GGA-PBE predicts that Ta substituting for Ti in TiAs (space group P63/mmc) (1 in 16) has an energy of substitution of 1.2 eV.
HSE predicts that ordered GeS0.5Te0.5 (010) (space group Cm) (6.0 Å film) has an electron affinity (EA) of 4.0 eV.
PET-MAD-S 1.6 (machine-learned potential) predicts that Sc2InGaAl2N6 (space group Amm2) has a formation energy from the elements of -1.1 eV/atom.
revPBE gives ilmenite cadmium metastannate (11-20) (space group R-3) (8.2 Å film) (remark: doubtful: it includes the strain energy of another functional's geometry) a surface energy per unit area of 0.9 J/m^2.
MACE-MPA-0 (machine-learned potential) predicts that Si4C2SnGe (space group I-4) has a polycrystalline shear wave velocity of 2.525 km/s and an elastic-constant Debye temperature TD of 336.1 K.
GGA-PBEsol gives Zn at the In position (Zn_In) (site 3 of 3) in In3Ga2AlN6 (space group P3m1) (1 in 9) a calculated max. energy gap near EF of 0.406 eV and a calculated gap between the highest occupied and lowest unoccupied levels of 0.000 eV.
r2SCAN+rVV10 gives a sheet of As2S3 (space group P21/c) (2 layers) a calculated Eg (direct) of 2.196 eV. Experiment gives bulk As2S3 (phase not stated) a smallest direct gap of 2.8 eV (single crystal, absorption).
r²SCAN gives a neutral vacancy on the Te sublattice (V_Te) (next to 3 Bi) in a sheet of MnBi2Te4 (28-atom cell, from the pure elements) (remark: doubtful: it includes the strain energy of another functional's geometry) a defect formation enthalpy ΔHf of 1.5 eV.
DFT-LDA predicts that RuCuAl4 (11-20) (space group R-3m) (4.0 Å film) has an average nearest-neighbor distance ⟨dNN⟩ of 2.410 Å, a height difference between the highest and lowest nuclei in the film of 2.005 Å and a minimum interatomic distance of 2.374 Å.
HSE06@PBE predicts that GeSi5 (space group P3m1) has a calculated Eg (direct) of 2.097 eV.
SevenNet-0 (machine-learned potential) predicts that SnSi4C3Ge2 (11-20) (space group R3m) (7.0 Å film) has a surface energy per unit area of 0.7 J/m^2.
PBEsol+D3(BJ) gives ordered GaP0.5As0.5 (space group Pm) a calculated max. energy gap near EF of 1.013 eV and a calculated gap between the highest occupied and lowest unoccupied levels of 1.013 eV. In the lab, GaP0.5As0.5 (alloy, F-43m) shows a band gap of 2.0 eV (300 K).
HSE03 predicts that a (001)-oriented film of yttrium nitride (about 7 Å thick, with Gd for the outermost Y) has an electron affinity (EA) of 2.6 eV.
GGA-PBE gives ScAgS2 (11-20) (space group R3m) (7.4 Å film) (remark: doubtful: it includes the strain energy of another functional's geometry) a surface energy per unit area of 0.5 J/m^2.
GGA-PBEsol gives CdHgTe2 (space group Cm) an average distance from Hg to its 4 nearest neighbors of 2.819 Å.
SevenNet-0 (machine-learned potential) predicts that SnSiGe2O8 (space group P-1) has a B0 of 213 GPa.
HSE03 predicts that thallium bismuth selenide (11-20) (space group R-3m) (10.8 Å film) has a calculated bandgap energy of 0.4 eV.
SevenNet-0 (machine-learned potential) gives InGaAl2SiO8 (space group Cm) a B0 of 155 GPa.
DFT-LDA gives the (010) surface of CdSb (space group Pbca) (12.2 Å film) an average nearest-neighbor distance ⟨dNN⟩ of 2.762 Å, a height difference between the highest and lowest nuclei in the film of 10.13 Å and a minimum interatomic distance of 2.730 Å.
HSE06@PBE predicts that a two-dimensional structure of yttrium oxychloride has a calculated bandgap energy of 6.7 eV.
GGA-PBEsol gives a sheet of SnGeSe2 (space group Pmc21) (3 layers) (remark: doubtful) an electron affinity (EA) of 4.4 eV.
GGA-PBE gives C49 zirconium disilicide (001) (5.5 Å film) a surface energy per unit area of 1.6 J/m^2.
GGA-PBEsol predicts that ordered MnSb0.25As0.75 (space group P-6m2) (remark: doubtful: it includes the strain energy of another functional's geometry) has an energy of mixing ΔE_mix (reference states: MnSb and MnAs, both in space group P63/mmc) of 29.94 meV atom⁻¹.
LAK predicts that a neutral Nb interstitial (Nb_i) in LiAgTaNbO6 (space group C2) (30-atom cell, from the pure elements) (remark: doubtful: it includes the strain energy of another functional's geometry) has a defect formation enthalpy ΔHf of 2.0 eV.